Calculations on GaAl3Sb2As2 [Amm2] with PBE+D4 yield a ΔH_f of -0.2 eV per atom.

Calculations on ordered WS0.5Se1.5 [P3m1, trigonal] ((0001) in-plane biaxial strain of -3.6%) with LDA (VWN) yield a calculated minimum direct band gap of 1.490 eV.

Calculations on Mo2PtNi [P2/m] with MACE-MPA-0 (machine-learned potential) yield a Voigt–Reuss–Hill shear modulus of 68.78 GPa, a Hill-averaged Young's modulus of 187.7 GPa, a polycrystalline Poisson's ratio ν (Hill average) of 0.364, a polycrystalline P-wave velocity of 5.031 km/s, a S-wave velocity of the polycrystalline material of 2.324 km/s and an elastic Debye temperature θ_D of 319.4 K.

Calculations on MgPdO2 [R-3m, rhombohedral] with r2SCAN yield a DOS within ~0.2 eV of E_F of 1.275 states/eV per atom and a mean Fermi speed of 1.574 10⁵ m/s.

Calculations on TiNiSi2 [P4/mmm, tetragonal] with rSCAN yield a DOS within ~0.2 eV of E_F of 0.449 states/eV per atom and a mean Fermi speed of 4.420 10⁵ m/s.

With PBEsol, we obtain for SnGeSi2O8 [Imm2, orthorhombic] ((001) in-plane biaxial strain of +1%) a calculated minimum direct band gap of 2.487 eV.

Calculations on LuCrAsS [P4/nmm, tetragonal] with PBEsol yield a volume of 19 Å3/atom.

With PET-OMat-S (machine-learned potential), we obtain for VNb [P21/m, monoclinic] (remark: without LO-TO splitting) a highest-frequency Γ mode without LO–TO splitting of 227 cm^-1.

With PBE, we obtain for NaAg2 [Fd-3m, cubic] a DOS within ~0.2 eV of E_F of 0.270 states/eV per atom.

Calculations on willemite-II Si3N4 [I-43d] (+2.25% shear strain between [001] and [110]) with r2SCAN+D4 (remark: doubtful) yield a conduction-band effective mass of 0.80 m_e. Measurements on Si3N4 (amorphous) find an electron mass of 0.5 m_e (film, approximate value).

With HSE06@PBE, we obtain for Zn2HfSnO6 [R3] a calculated energy gap of 4.3 eV.

Calculations on ordered Ta0.5Nb0.5Co3 [P4/mmm, tetragonal] (ε_[001] = +1.6%, uniaxial) with PBE yield an a-axis lattice constant of 3.614 Å, a unit cell dimension c of 7.379 Å, a theoretical density of 10.81 g/cm³, a mean nearest-neighbour distance of 2.555 Å, a minimum first-shell coordination distance d_min of Nb of 2.555 Å and a d_max from Nb to its first coordination shell of 2.581 Å.

With PET-OMAD-S+D3(BJ) (machine-learned potential), we obtain for Al2AsSb [P3m1] (-1% uniaxial strain along [1-100]) a strain energy per atom of 0.567 meV per atom and a uniaxial stress σ (positive in tension) of -0.744 GPa.

Calculations on ordered Ge0.25Si0.75O2 [C2/m, monoclinic] (under biaxial strain of +2% in the (010) plane, other dimensions fixed) with PET-MAD-S 1.6 (machine-learned potential) yield a strain energy per atom of 10.83 meV per atom and an average in-plane stress (σ_xx + σ_yy)/2 (tensile > 0) of 9.926 GPa.

With PBE, we obtain for W2ZnAl [P4/mmm, tetragonal] (remark: doubtful: it includes the strain energy of another functional's geometry) a ΔH_f of 0.2 eV per atom.

Calculations on TiSi6C7 [R3m, rhombohedral] with GFN1-xTB (tight binding) yield a conduction-band effective mass of 1.67 m_e.

With PBEsol, we obtain for gaspéite (NiCO3) ([11-20], [1-100] shear strain component = +4.5%) a mean nearest-neighbour distance of 1.438 Å, a minimum first-shell coordination distance d_min of Ni of 2.010 Å and a d_max from Ni to its first coordination shell of 2.082 Å.

With PBEsol, we obtain for Mn3Co3Sn2 [P4mm, tetragonal] (remark: not the ground state) a net magnetization of 1.3 μ_B/atom.

With LDA (VWN), we obtain for ordered Zr0.5Ti0.5N [R-3m, rhombohedral] ((0001) in-plane biaxial strain of +2%) a DOS within ~0.2 eV of E_F of 0.404 states/eV per atom.

With LDA, we obtain for InBi [P63/mmc, hexagonal] a DOS within ~0.2 eV of E_F of 0.650 states/eV per atom.

With PBE, we obtain for TiAg [P4/nmm, tetragonal] a DOS at the Fermi level of 0.587 states/eV per atom and a mean Fermi speed of 3.872 10⁵ m/s.

Calculations on 4H-ZnS [P63mc] with HSE06 yield a calculated minimum direct band gap of 3.440 eV. In experiments on it, the band gap is 3.85 eV (4H).

Calculations on wurtzite AlAs ((10-10) in-plane biaxial strain of -1%) with GFN1-xTB (tight binding) yield a strain energy per atom of 1.615 meV per atom and an average in-plane stress (σ_xx + σ_yy)/2 (tensile > 0) of -1.200 GPa.

Calculations on Sn2GeSe3 [P-3m1] (-3% biaxial strain in the (10-10) plane) with PBEsol yield a volume of 24 Å3/atom.

Calculations on a freestanding sheet of TaWS4 (in-plane uniaxial ε = +1.5%, ⊥ shortest lattice translation) with MACE-MPA-0 (machine-learned potential) (remark: without LO-TO splitting) yield a highest-frequency Γ mode without LO–TO splitting of 383 cm^-1.

With PBE, we obtain for ZrO2 [P42/nmc] (remark: doubtful: it includes the strain energy of another functional's geometry) an energy per atom referenced to the Pca21 structure of 14.63 meV per atom.

Calculations on face-centered cubic Rh with r2SCAN yield a volume of 14 Å3/atom. Measurements on it find a volume of 13.75 Å³/atom (diffraction).

Calculations on NiAg3 [Pm-3m] with PBE yield a ΔH_f of 0.2 eV per atom.

With PET-MAD-S 1.6+D3(BJ) (machine-learned potential), we obtain for orthorhombic FeS2 (ε_[001] = +0.8%, uniaxial) a lowest ω_opt(Γ) (< 0 if imaginary) of 200.5 cm^-1.

With MACE-MPA-0 (machine-learned potential), we obtain for a freestanding sheet of ordered W0.5Mo0.5Se2 (biaxial in-plane strain ε = +1%) a strain energy per atom of 2.988 meV per atom and a mean normal membrane stress (tension positive) of 1.463 N/m.

With revTPSS, we obtain for Zr6TiGeO16 [C2, monoclinic] a m_h* (harmonic average over directions) of 1.858 m_e.

With rev-vdW-DF2, we obtain for tetradymite-type Bi2SeTe2 [R-3m, rhombohedral] (remark: doubtful: the gap is so narrow that the bands may be crossed or inverted) a calculated energy gap of 0.1 eV. As measured, it has a band gap of 0.28 eV (kawazulite, rhombohedral tetradymite-type, 295 K, infrared transmission).